formula, symmetry, functional, result, lab value
ordered Mg0.5Zn0.5S, I-42d, HSE06 hybrid DFT, theoretical direct band gap 3.98 eV, -
Ba4As2Te, I-42d, r2SCANh, theoretical direct band gap 1.95 eV; theoretical band gap with SOC 1.84 eV; ρ_calc 5.24 g/cm³; ΔE vs. competing phases -33 meV atom⁻¹, -
Ba2 Hg1 O3, Immm, r2SCAN meta-GGA, theoretical direct band gap 0.57 eV, -
O11 Ta2 Te2, P-1, HSE06 hybrid DFT, theoretical direct band gap 2.28 eV, -
Al1 B6 Gd1 Na1 O18 Sr4 Y1, P1, HSE06 hybrid DFT, theoretical direct band gap 6.66 eV, -
Cu1 In1 S1 Se1, I212121, HSE06 hybrid DFT, theoretical direct band gap 0.98 eV; theoretical band gap with SOC 0.94 eV, "Cu1 In1 S1 Se1 (alloy, I-42d): band gap = 1.2 eV"
Cd1 Cl2, R-3m, HSE06 hybrid DFT, theoretical direct band gap 5.13 eV, "band gap = 6.4 eV (single crystal, near-normal-incidence reflectance)"
orthorhombic CaGe2O5, -, r2SCANh, theoretical direct band gap 4.79 eV; theoretical band gap with SOC 4.79 eV; ρ_calc 5.12 g/cm³; ΔE vs. competing phases -10 meV atom⁻¹, CaGe2O5 (phase not stated): density = 4.86 g/cm³